DFT results

orthorhombic Co3SiO5 (Pmn2_1) by PBE+U -> magnetic moment 0.00 μB/atom
Au2In3Sn (R3m) by PW91 -> calculated band gap 0.00 eV
tetragonal ErCo4B4 (P4_2/nmc) by PBE -> formation energy -0.52 eV/atom
monoclinic Hf3SiO8 (P2/m) by HSE06@PBE -> calculated smallest direct gap 4.880 eV
trigonal InGa3Te2Se2 (P3m1) by PBEsol+D3(BJ) (remark: doubtful: it includes the strain energy of another functional's geometry) -> formation energy -0.34 eV/atom
monoclinic Ta3NbTi2C6 (Pm) by SevenNet-l3i5 (machine-learned potential) -> formation energy -0.75 eV/atom
thiospinel CuTi2S4 by LDA (remark: doubtful) -> density of states within about 0.4 eV of the Fermi level 0.445 states/eV per atom
orthorhombic TiTaMo (Imma), under +3.6% shear between [100] and [001] by PBEsol -> calculated band gap 0.00 eV
cubic VFeSb (F-43m) by LDA -> bulk modulus 205 GPa
trigonal AuAgSn2 (P-3m1) by PET-OMat-S (machine-learned potential) -> bulk modulus 63 GPa
tetragonal BaCaMg2O4 (P4/mmm), at the lattice parameters of BaCaCd2O4 by PBEsol -> calculated smallest direct gap 0.656 eV
orthorhombic VNbTi2Si4 (Pmmm), at a pressure of 2.5 GPa by PBE -> density of states within about 0.2 eV of the Fermi level 0.621 states/eV per atom
trigonal Mg3Cd3SeTe5 (P3m1), +1.2% biaxial strain parallel to (10-10) by r²SCAN -> lattice constant c 22.53 Å, density 4.623 g/cm³, mean distance to the nearest neighbour 2.764 Å, shortest distance from Cd to its first shell of neighbours 2.733 Å, longest distance from Cd to its first shell of neighbours 2.860 Å, strain normal to the (10-10) plane -1.206 %
orthorhombic V12AlSn3 (Pmmm), at a pressure of 5 GPa by r²SCAN (remark: doubtful) -> density of states within about 0.4 eV of the Fermi level 1.131 states/eV per atom
rhombohedral Na2TaNbO6 (R3), under +2.25% shear between [1-100] and [0001] by PBE0@PBE -> calculated smallest direct gap 7.040 eV
W (Im-3m) by PBEsol -> calculated band gap 0.00 eV [observed: band gap = 0 eV (a metal, no gap)]
cubic TiW (Pm-3m), [111] axis strained uniaxially by -1.2% by EAM (force field) -> volume 16.5 Å³/atom
trigonal HfSnS2Se2 (P3m1), [11-20] axis strained uniaxially by -2.25% by r2SCAN+D3(BJ) -> lattice constant a 3.708 Å, lattice constant c 12.31 Å, density 5.965 g/cm³, mean distance to the nearest neighbour 2.588 Å, shortest distance from Hf to its first shell of neighbours 2.535 Å, longest distance from Hf to its first shell of neighbours 2.678 Å
rhombohedral yttrium monoaluminate (R32) by HSE06 -> calculated smallest direct gap 6.042 eV
α-ditin pyrophosphate, +3% biaxial strain parallel to (001) by GLLB-SC -> calculated band gap 5.47 eV
CoCu (P4/mmm) by PBEsol -> calculated band gap 0.00 eV
indium monophosphide by vdW-DF-cx -> shear modulus (Hill average) 30.31 GPa, Young's modulus (Hill average) 78.28 GPa, energy relative to the wurtzite structure -7.24 meV/atom [observed: shear modulus = 33 GPa, Young's modulus = 93.8 GPa (zincblende, isotropic polycrystal average)]
Ga2S2Te (I41md), +0.8% biaxial strain in the (001) plane by PBEsol -> electron effective mass 0.39 m_e
hexagonal nickel sulphide, +2% biaxial strain parallel to (0001) by PBEsol -> volume 13.0 Å³/atom [observed: unstrained NiS (P63/mmc): volume = 13.71 Å³/atom (300 K, diffraction)]
orthorhombic RuCoIrPtSi8 (Pmm2), -1.2% biaxial strain parallel to (001) by PBE -> density of states within about 0.4 eV of the Fermi level 0.368 states/eV per atom
rhombohedral SnAl2GeO6 (R3), +2.4% biaxial strain parallel to (0001) by WC -> calculated band gap 1.21 eV
tetragonal CsMn2B2 (I4/mmm) by PBE -> formation energy 0.18 eV/atom
trigonal LiScS2 (P3m1), at the lattice parameters of LiAlS2 by HSE03 -> calculated smallest direct gap 3.181 eV
cubic perovskite CaMoO3 (Pm-3m) by r²SCAN -> volume 12.1 Å³/atom [observed: CaMoO3 (Pnma): volume = 11.84 Å³/atom (diffraction)]
trigonal AuAg2In (P3m1) by PBE (remark: doubtful) -> density of states at the Fermi level 0.267 states/eV per atom, mean Fermi velocity 9.176 10⁵ m/s
alpha-germanium(II) sulfide by rev-vdW-DF2 -> formation energy -0.40 eV/atom [observed: formation enthalpy = -69 kJ/mol (orthorhombic)]
wurtzite carborundum, +2.4% biaxial strain parallel to (10-10) by MEAM (force field) -> lowest optical phonon at the zone centre (negative if imaginary) 274.2 cm⁻¹